Q: What does GW (G₀W₀@r2SCAN) give for alpha-Si3N4 (+2.25% [0001]/[11-20] shear strain)?
A: The calculated band gap is 6.51 eV.
As measured, unstrained Si3N4 (P31c) has an optical gap of 5.6 eV (powder, diffuse reflectance edge).